Computed values

According to DFT (r2SCAN), hexagonal AuNi2Sn [#187] (at the lattice parameters of AuCu2Sn) has a DOS within ~0.2 eV of EF of 0.572 states/eV per atom and a ⟨vF⟩ of 4.324 10⁵ m/s.
At the vdW-DF-C09 level, trigonal PbTiBr6 [#149] shows a calculated Eg of 1.38 eV.
According to DFT-PBE, trigonal BaMg2Sb2 [#164] has a VRH shear modulus G of 24.20 GPa, a Hill Young's modulus EH of 59.41 GPa, a C11 of 69.48 GPa, a C12 of 20.75 GPa and a C13 of 20.28 GPa.
According to DFT (r2SCAN), orthorhombic SnGeSi2O8 [#47] has a calculated Eg^dir of 2.861 eV.
At the DFT (r2SCAN) level, NaCl-type yttrium monoantimonide (at the lattice parameters of YBi) shows an incompressibility of 52 GPa. Measurements on unstrained YSb (Fm-3m) find a bulk modulus of 58 GPa.
According to DFT (LDA), hexagonal SnMoS4 [#187] (uniaxial [0001] strain of +4.5%) (remark: doubtful: the gap is so narrow that the bands may be crossed or inverted) has a calculated Eg of 0.06 eV.
According to PET-MAD-S 1.6 (machine-learned potential), trigonal In2GaSb3 [#156] has an E_f of -0.22 eV per atom.
At the hybrid DFT (HSE06) level, cubic tungsten(VI) sulfide [#221] (+4.5% biaxial strain parallel to (001), zero out-of-plane strain) shows a calculated Eg of 0.00 eV.
At the RPBE level, cubic La2CuTiS6 [#225] shows a calculated Eg of 0.00 eV.
At the MEAM (force field) level, rhombohedral NiPt [#166] (+2% biaxial strain parallel to (0001), zero out-of-plane strain) shows a strain energy Es of 17.12 meV/atom and a mean in-plane normal stress in the tension-positive convention of 9.749 GPa.
According to DFT (r2SCAN), tetragonal TiPdGe [#129] (at the lattice parameters of MoPdGe) has a mean distance to the closest neighbouring atom of 2.585 Å and an average of the 12 shortest interatomic distances from the Ti site of 2.758 Å.
According to DFT-PBE, tetragonal Ru4RhCoAl6 [#99] ((001) plane strained biaxially by +2.25%) has a strain energy Es of 14.64 meV/atom and a mean in-plane normal stress in the tension-positive convention of 7.367 GPa.
According to DFT-PBE, monoclinic VCrH [#8] (+4.5% biaxial strain parallel to (001), zero out-of-plane strain) has a mean distance to the closest neighbouring atom of 1.828 Å, a smallest first-neighbour distance of chromium of 1.799 Å and a longest center-to-vertex distance in the Cr coordination polyhedron of 1.799 Å.
At the PBE+D3(BJ) level, 2H-tungsten(IV) selenide (remark: without LO-TO splitting) shows a highest-frequency Γ mode without LO–TO splitting of 307 cm-1. In experiments on it, the highest zone-centre phonon is 310 cm⁻¹ (resonant Raman scattering).
At the hybrid DFT (HSE06) level, orthorhombic ordered Sn0.5Si0.5O2 [#65] shows a calculated Eg of 3.66 eV.
According to DFT (r2SCAN), monoclinic SnSi4C2Ge3 [#8] (uniaxial [001] strain of +2%) has a DOS within ~0.2 eV of EF of 0.107 states/eV per atom.